| Formula | Symmetry | Case | Theory | Remark | Result | experiment |
|---|---|---|---|---|---|---|
| tetragonal ScTi2W | P4/mmm, No. 123 | non-spin-polarized | r²SCAN | - | incompressibility 111 GPa | - |
| rhombohedral In3AsS3 | R3m, No. 160 | - | r2SCAN+rVV10 | - | net spin moment 0.00 Bohr magnetons per atom | - |
| SnP2Se6 | R3 | - | HSE06 | - | mean atomic volume 29.6 Å3/atom | - |
| orthorhombic Sc4Bi3Te | Cmmm, No. 65 | - | r2SCAN+rVV10 | - | mean atomic volume 26.4 Å3/atom | - |
| rhombohedral Y2CS | R-3m, No. 166 | - | r²SCAN | - | calculated density 4.83 g/cm^3; formation energy ΔEcp relative to the most competing phases -44 meV/atom; E_coh per atom 6.24 eV/atom | - |
| wurtzite GaP | - | - | r²SCAN | - | r2SCAN phonon thermal conductivity in the a direction at 300 K from Boltzmann transport theory 110.96 W m-1 K-1; lattice thermal conductivity along the b axis at 300 K (BTE, r2SCAN) 110.96 W m-1 K-1; κL along c at 300 K (r2SCAN-BTE) 103.23 W m-1 K-1; phonon mean free path at 50% cumulative lattice thermal conductivity at 300 K (BTE, r2SCAN) 1086.9 nm; direction-averaged phonon thermal conductivity of the isotopically pure crystal at 300 K from the Boltzmann transport equation with r2SCAN 119.41 W m-1 K-1; four-phonon contribution to the total scattering rate of heat-carrying phonons at 300 K (BTE, r2SCAN) 19.1 % | GaP (F-43m): thermal conductivity = 0.77 W/(cm K), or 77 W/(m K) (300 K, n-type) |
| ScGa7N8 | Cm | - | r²SCAN | - | calculated density 5.70 g/cm^3; formation energy ΔEcp relative to the most competing phases 71 meV/atom; E_coh per atom 4.66 eV/atom | - |
| Magnéli phase V3O5 | P2/c, No. 13 | - | r2SCAN+U | - | wavenumber of the softest optical phonon 94 cm-1 | - |
| hexagonal Ba2RhAu | P6_3/mmc, No. 194 | - | r2SCAN+rVV10 | - | formation enthalpy -0.39 eV/atom | - |
| trigonal Au2Al3 | P-3m1, No. 164 | - | r²SCAN | - | calculated density 8.95 g/cm^3; formation energy ΔEcp relative to the most competing phases 92 meV/atom; E_coh per atom 3.88 eV/atom; density of states at the Fermi energy 0.27 per eV per atom | - |
| monoclinic InVO4 | C2/m, No. 12 | - | QSGW with the vertex | - | quasiparticle band gap from QSGW including vertex corrections 6.04 eV; Eg^dir (QSGW + vertex) 6.11 eV | - |
| LiGaO2 | Pna21 | - | DD-RSH-CAM with spin-orbit coupling | - | calculated band-gap energy 7.16 eV | band gap = 5.6 eV (powder, optical band gap) |
| cubic GdPd3 | Pm-3m, No. 221 | - | r²SCAN | - | calculated density 11.36 g/cm^3; formation energy ΔEcp relative to the most competing phases -157 meV/atom; E_coh per atom 4.93 eV/atom; density of states at the Fermi energy 0.27 per eV per atom | - |
| triclinic NaNdBr4 | P-1, No. 2 | gap: G0W0 | G₀W₀@r2SCAN | 4f levels left out | minimum vertical gap from one-shot GW before the excitonic correction 6.17 eV | - |
| ε-Bi2O3 | Pccn | - | HSE06 | - | calculated minimum vertical gap between the valence and conduction bands 3.27 eV | Bi2O3 (β, tetragonal, P-421c): band gap = 2.58 eV |
| trigonal SrNi2F6 | P-31m, No. 162 | - | r²SCAN | - | elastic shear modulus 28 GPa; elastic modulus 76 GPa | - |
| tetragonal NaGeBO4 | I-4, No. 82 | - | r²SCAN | - | mean atomic volume 11.4 Å3/atom | - |
| orthorhombic La3Cu2Sn2 | Immm, No. 71 | - | Meep, on r2SCAN+rVV10 | - | extinction ratio of the wire-grid polariser at a wavelength of 248 nm 28.7 dB; WGP transmittance at 248 nm 46 % | - |
| orthorhombic Ba2CdAs2 | Cmc2_1, No. 36 | - | HSE06 | - | calculated minimum vertical gap between the valence and conduction bands 1.02 eV; calculated band gap with SOC 0.97 eV | - |
| BaZnSi | P63/mmc | - | r²SCAN | - | rms group velocity of electrons at the Fermi energy 4.64 10⁵ m/s; unscreened plasma frequency along a 2.31 eV; b-axis plasma frequency 2.31 eV; c-axis plasma frequency 1.20 eV | - |
| tetragonal Nb4NiSi | P4/mcc, No. 124 | (310) face, non-spin-polarized | r²SCAN | - | surface energy 2.78 J/m^2 | - |
| tetragonal AgAl3As2Se2 | P-4m2, No. 115 | (001) face | r²SCAN | - | surface energy 0.34 J/m^2 | - |
| hexagonal Mg8ZnN6 | P6_3/mcm, No. 193 | - | perturbation theory (r2SCAN) | - | ε∞ (AMSET input) 5.2 | - |
| monoclinic Zr7N8 | C2/m, No. 12 | - | r2SCAN+rVV10 | - | incompressibility 241 GPa | - |